compound & symmetry & case & functional & remark & result & expt. \\
\hline
ordered In₀.₈Al₀.₂P & Cm & under uniaxial strain of -1.5% in the [010] direction & PBEsol+D3(BJ) & - & mean electron mass 0.09 electron masses & - \\
ordered Sc₀.₅Al₀.₅N & P4/mmm & - & DFT (LDA) & - & energy of formation -2.04 eV per atom & - \\
NiCoW₄ & R3̄m & - & DFT-PBEsol & - & energy of formation 0.76 eV per atom & - \\
MnP-type zirconium monotelluride & - & - & MACE-MPA-0 (machine-learned potential) & - & volume 24.5 Å³ per atom & volume = 24.20 Å³/atom (293 K, diffraction) \\
AlGa₂InO₆ & Cm & under 9 GPa & DFT (r2SCAN) & - & mean electron mass 0.27 electron masses & - \\
MoWS₃O & P1 & - & DFT-PBEsol & doubtful: the cells may differ in a second way, such as a distortion that only some of them made, so their differences needn't come from the stated change & energy of formation -0.87 eV per atom & - \\
ZrTiBa₂O₆ & P4/mmm & - & DFT-PBE & - & calculated smallest direct gap 2.031 eV & - \\
osmium diselenide & Pnnm & - & GW (G0W0@PBEsol) & - & calculated smallest direct gap 0.578 eV & - \\
NiRuSi₄ & R3̄m & - & DFT (r2SCAN) & doubtful: it includes the strain energy of another functional's geometry & energy of formation -0.33 eV per atom & - \\
cubic BZO & Pm3̄m & biaxially strained by +2% in the (111) plane & GW (G0W0@PBE) & - & calculated band gap 4.32 eV & unstrained BaZrO3 (perovskite, Pm-3m): band gap = 5.0 eV (powder, optical spectroscopy) \\
TiTa & Cmmm & -1.6% uniaxial strain along [100] & EAM (force field) & - & volume 17.8 Å³ per atom & - \\
orthorhombic BaCl2 & Pnma & +1.5% biaxial strain in the (100) plane, other dimensions held & HSE06@PBE & - & calculated smallest direct gap 6.433 eV & - \\
W₃Ta & P2/m & - & SevenNet-0 (machine-learned potential) & without LO-TO splitting & top optical phonon 156 cm⁻¹ & - \\
Sn₂Cu₃Co₃ & R3̄m & - & DFT-PBE & - & volume 13.8 Å³ per atom & - \\
3C-elemental silver & - & - & DFT (r2SCAN) & - & mean Fermi velocity 14.64 10⁵ m/s & - \\
Li4SnSiP4 & Amm2 & at 12 GPa & DFT-PBEsol & - & density of states within about 0.2 eV of the Fermi level 0.177 states/eV per atom & - \\
GeSi₂O₆ & C222 & under uniaxial strain of +3% in the [010] direction & CHGNet 0.3.0 (machine-learned potential) & - & volume 15.0 Å³ per atom & - \\
ordered CoGe₀.₄Si₀.₆ & P4/mmm & under 4 GPa & DFT (r2SCAN) & - & net moment 0.39 μB per atom & - \\
KGdCr2O6 & P4/mmm & -4.5% biaxial strain in the (001) plane & PET-OMat-S (machine-learned potential) & - & volume 10.9 Å³ per atom & - \\
ScSbSe₃ & - & sheet & DFT-PBE & - & mean electron mass 0.21 electron masses & - \\
K2BiPb3 & R-3m & - & DFT (r2SCAN) & doubtful & density of states within about 0.2 eV of the Fermi level 0.463 states/eV per atom & - \\
BaAl2SnO6 & Imm2 & - & DFT-PBE & - & energy of formation -2.36 eV per atom & - \\
ordered Zn₀.₅Hg₀.₅Te & R3m & biaxially strained by -1% in the (0001) plane & PET-OMAD-S (machine-learned potential) & without LO-TO splitting & top optical phonon 175 cm⁻¹ & - \\
ZrTi3N4 & Cmmm & +0.8% biaxial strain in the (001) plane & GFN1-xTB (tight binding) & - & energy relative to the unstrained cell 1.883 meV/atom; mean in-plane stress, positive in tension 3.462 GPa & - \\
BST 50/50 & Pm & - & rVV10 & - & calculated smallest direct gap 2.285 eV & BaSrTi2O6 (alloy, Pm-3m): smallest direct gap = 3.96 eV (film, optical transmittance) \\
Ti₂TaN₃ & Cm & - & MACE-MPA-0 (machine-learned potential) & - & shear modulus (Hill average) 143.1 GPa; Young's modulus (Hill average) 373.1 GPa; Poisson's ratio (Hill average) 0.303; longitudinal speed of sound in a polycrystal 7.648 km/s; transverse speed of sound in a polycrystal 4.063 km/s; elastic Debye temperature 623.8 K & - \\
MoNbCN & P3m1 & - & WC & - & density of states within about 0.2 eV of the Fermi level 0.192 states/eV per atom; mean Fermi velocity 3.457 10⁵ m/s & - \\
Sb₄SSe₂Te₃ & Cm & biaxially strained by +1% in the (001) plane & PBE+D3(BJ) & - & longest distance from Se to its first shell of neighbours 3.006 Å; strain normal to the (001) plane -0.768 % & - \\
VTi₅O₁₀ & Amm2 & - & MACE-MPA-0 (machine-learned potential) & - & volume 11.9 Å³ per atom & - \\
Zr₂HfGeO₈ & Imm2 & - & PBE+U & - & hole mass (harmonic mean over directions) 1.887 m_e & - \\
C15 ZrZn2 & Fd-3m & - & DFT-PBE & - & density 7.291 g/cm³; mean distance to the nearest neighbour 2.765 Å; lattice constant a 7.395 Å; mean distance from the Zr site to its 16 nearest neighbours 3.100 Å & density = 7.16 g/cm³ (cubic), a = 7.41 Å (cubic) \\
indium(II) telluride & - & sheet, in the InSe lattice & PBEsol+D3(BJ) & - & hole mass (harmonic mean over directions) 0.192 m_e & - \\